DFT results

Calculations on the (100) surface of cobalt nickel indium antimonide CoNiInSb (P2_1) (19.4 Å thick) with HSE12s yield a work function Φ of 4.6 eV.
Calculations on the (110) surface of intermetallic ScPtNiSn (F-43m) (6.8 Å thick) with DFT (PBEsol) yield a work function Φ of 4.0 eV.
Calculations on the (101) surface of intermetallic Y5Pd4In (P4/mmm) (6.9 Å thick) with HSE06 hybrid DFT yield a work function Φ of 3.8 eV.
With DFT (PBEsol), we obtain for the (110) surface of titanium tantalum niobium carbide TiTa2NbC4 (P4/mmm) (6.6 Å thick) a work function Φ of 3.5 eV.
With HSEsol, we obtain for the (001) surface of intermetallic SrAu3Sn3 (Pmmn) (9.5 Å thick) a work function Φ of 4.5 eV.
With DFT (PBEsol), we obtain for the (100) surface of FePt2Ni (I-4m2) (3.7 Å film) a work function Φ of 5.2 eV.
Calculations on the (11-20) surface of HfZrAsP (P-3m1) (9.2 Å thick) with rev-vdW-DF2 yield a work function Φ of 4.2 eV.
Calculations on the (100) surface of intermetallic SrZn2Sn2 (P2_1/m) (9.4 Å thick) with r2SCAN meta-GGA yield a work function Φ of 3.8 eV.
With WC, we obtain for the (110) surface of intermetallic TaNi2Al3 (P4/mmm) (4.0 Å thick) a work function Φ of 4.2 eV.
Calculations on the (100) surface of CuIn2AsS2 (I-4m2) (10.2 Å thick) with MS0 yield a work function Φ of 4.4 eV.
Calculations on the (010) surface of FePd3Cu (Cmcm) (8.9 Å film) with HSE06 hybrid DFT (remark: doubtful) yield a work function Φ of 4.7 eV.
Calculations on the (110) surface of MgPd2Sb (Fm-3m) (11.4 Å film) with HSE06 hybrid DFT yield a work function Φ of 4.3 eV.
With HSE06 hybrid DFT, we obtain for the (10-10) surface of Ca2Mg3Ir (P63/mmc) (10.2 Å film) a work function Φ of 2.9 eV.
Calculations on the (10-10) surface of intermetallic Mg3La3PdAu2 (P-62m) (6.7 Å thick) with r2SCAN meta-GGA yield a work function Φ of 2.7 eV.
Calculations on the (11-20) surface of intermetallic FeCo3Pd2 (P3m1) (6.5 Å thick) with DFT (PBEsol) yield a work function Φ of 4.6 eV.
Calculations on the (100) surface of calcium ruthenium copper silicide CaRuCuSi2 (I-4m2) (11.9 Å thick) with DFT (PBEsol) yield a work function Φ of 4.0 eV.
With HSE06 hybrid DFT, we obtain for the (110) surface of intermetallic Ta3Nb2W5 (P2/m) (4.7 Å thick) a work function Φ of 4.0 eV.
Calculations on the (100) surface of perovskite SrIrO3 (11.2 Å thick) with r2SCAN meta-GGA (remark: doubtful: the cells may differ in a second way, such as a distortion that only some of them made, so their differences needn't come from the stated change) yield a work function Φ of 5.1 eV. In experiments on SrIrO3 (orthorhombic perovskite, Pnma), the work function is 5.3 eV (film, XPS secondary electron cut-off).
With r2SCAN meta-GGA, we obtain for a two-dimensional crystal of HfSbSe4 (C2/m) (1-layer-thick film) (remark: doubtful) a work function Φ of 5.7 eV.
Calculations on the (110) surface of intermetallic Ta3Mn (P4/mmm) (6.6 Å thick) with DFT (PBEsol) yield a work function Φ of 4.7 eV.
Calculations on a thin (110)-oriented layer of intermetallic Co2Pt (≈7-Å-thick layer, film plane {100} in the underlying cubic frame, outermost Co exchanged for Rh) with r2SCAN meta-GGA (remark: doubtful) yield a work function Φ of 5.1 eV.
Calculations on the (100) surface of intermetallic LaZr2Ir2 (I4/mmm) (6.8 Å thick) with DFT (PBEsol) yield a work function Φ of 3.7 eV.
With r2SCAN meta-GGA, we obtain for the (110) surface of intermetallic NiSn6Bi (C2/m) (3.4 Å thick) (remark: doubtful) a work function Φ of 4.5 eV.
Calculations on the (110) surface of HfPd2Au (P4/mmm) (7.3 Å film) with HSE12s yield a work function Φ of 4.5 eV.